Calculated properties

With DFT (r2SCAN), we obtain for trigonal Mg2P2Sn in P-3m1, trigonal a theoretical direct gap Eg^dir of 0.49 eV.
When CuGaTe2 (chalcopyrite, I-42d) is measured, the band gap is 1.18 eV. Calculations on CuAu-ordered CuGaTe2 with hybrid DFT (HSE06) yield a theoretical direct gap Eg^dir of 0.78 eV.
Calculations on monoclinic Fe2LaN3Sr in C2, monoclinic with DFT (r2SCAN) yield a theoretical direct gap Eg^dir of 1.06 eV.
In the lab, Ba2BiO6Ta (R-3) shows a band gap of 3.2 eV (film, 40 nm, optical absorption). With hybrid DFT (HSE06), we obtain for rhombohedral double perovskite Ba2BiO6Ta a theoretical direct gap Eg^dir of 3.64 eV, a theoretical SOC-corrected band gap of 2.98 eV, a ρ_calc of 8.05 g cm⁻³ and a ΔE vs. competing phases of 25 meV/atom.
Experimentally, Cu2O (Pn-3m) has a band gap of 2.2 eV (0 K). With optB86b-vdW, we obtain for cuprite Cu2O a theoretical direct gap Eg^dir of 0.57 eV.
With hybrid DFT (HSE06), we obtain for Li2BaW2O8 in P-3 a theoretical direct gap Eg^dir of 6.76 eV.
With hybrid DFT (HSE06), we obtain for tetragonal AsLi2Na in I-4m2, tetragonal a theoretical direct gap Eg^dir of 2.09 eV.
With HSE06+D3, we obtain for β-HfIN a theoretical direct gap Eg^dir of 3.04 eV, a ρ_calc of 8.96 g cm⁻³ and a ΔE vs. competing phases of -102 meV/atom.
With DFT (r2SCAN), we obtain for rhombohedral CsF6Sb in R-3, rhombohedral a theoretical direct gap Eg^dir of 6.44 eV.
Calculations on rhombohedral Ga2Sb2Te5 in R3m, rhombohedral with hybrid DFT (HSE06) yield a theoretical direct gap Eg^dir of 0.71 eV.
With HSE06+D3, we obtain for tetragonal Cu9Ga13S24 in P-4, tetragonal a theoretical direct gap Eg^dir of 2.36 eV, a ρ_calc of 4.28 g cm⁻³ and a ΔE vs. competing phases of 30 meV/atom.
Calculations on orthorhombic AsK2Na in Cmcm, orthorhombic with hybrid DFT (HSE06) yield a theoretical direct gap Eg^dir of 0.68 eV, a ρ_calc of 2.13 g cm⁻³ and a ΔE vs. competing phases of 47 meV/atom.
With DFT (r2SCAN), we obtain for rhombohedral C2CdO6Pb in R-3, rhombohedral a theoretical direct gap Eg^dir of 4.29 eV.
Calculations on tetragonal CrHgO4 in I41/amd, tetragonal with hybrid DFT (HSE06) yield a theoretical direct gap Eg^dir of 3.20 eV.
With hybrid DFT (HSE06), we obtain for hexagonal BaO2Sr in P63/mmc, hexagonal a theoretical direct gap Eg^dir of 4.37 eV, a ρ_calc of 5.71 g cm⁻³ and a ΔE vs. competing phases of 20 meV/atom.
Calculations on trigonal Cl6HfLi2 in P-31m, trigonal with hybrid DFT (HSE06) yield a theoretical direct gap Eg^dir of 5.54 eV.
Calculations on trigonal AgISeSn in P3m1, trigonal with hybrid DFT (HSE06) yield a theoretical direct gap Eg^dir of 1.68 eV.
Calculations on Ac2O2Te in I4/mmm with hybrid DFT (HSE06) yield a theoretical direct gap Eg^dir of 3.07 eV.
Calculations on rhombohedral Cl3Sc in R-3, rhombohedral with hybrid DFT (HSE06) yield a theoretical direct gap Eg^dir of 5.36 eV.
Calculations on tetragonal AgCl5PdRb2 in P4/mmm, tetragonal with hybrid DFT (HSE06) yield a theoretical direct gap Eg^dir of 2.13 eV.
Calculations on monoclinic AsH2Na in C2, monoclinic with r2SCAN+rVV10 yield a theoretical direct gap Eg^dir of 2.53 eV.
With DFT (r2SCAN), we obtain for Na3PO4 in P213 a theoretical direct gap Eg^dir of 4.57 eV.
With r2SCAN+rVV10, we obtain for Tl2CaO2 in R-3m a theoretical direct gap Eg^dir of 1.99 eV.
With hybrid DFT (HSE06), we obtain for α-ZrNI in Pmmn a theoretical direct gap Eg^dir of 2.16 eV.
With HSE06+D3, we obtain for rhombohedral Br2C2ThY2 in R-3m, rhombohedral a theoretical direct gap Eg^dir of 0.35 eV, a ρ_calc of 6.48 g cm⁻³ and a ΔE vs. competing phases of 14 meV/atom.
Calculations on Zn2(TeO3)Br2 in Pccn with hybrid DFT (HSE06) yield a theoretical direct gap Eg^dir of 4.58 eV.
Calculations on bulk Janus 2H-MoSSe with hybrid DFT (HSE06) yield a theoretical direct gap Eg^dir of 1.93 eV.
With hybrid DFT (HSE06), we obtain for LiSbS2 in R-3m a theoretical direct gap Eg^dir of 1.51 eV.
Calculations on tetragonal AlNaP4Si2 in I-4, tetragonal with DFT (r2SCAN) yield a theoretical direct gap Eg^dir of 1.46 eV.
When V2O5 (Pmmn) is measured, the smallest direct gap is 2.3 eV (powder, diffuse reflectance). With DFT (r2SCAN), we obtain for V2O5 in C2 a theoretical direct gap Eg^dir of 1.52 eV.
With hybrid DFT (HSE06), we obtain for Bi2MgO3(TeO3) in R3 a theoretical direct gap Eg^dir of 3.86 eV.
Calculations on rhombohedral BiLiSe2 in R-3m, rhombohedral with hybrid DFT (HSE06) yield a theoretical direct gap Eg^dir of 1.57 eV.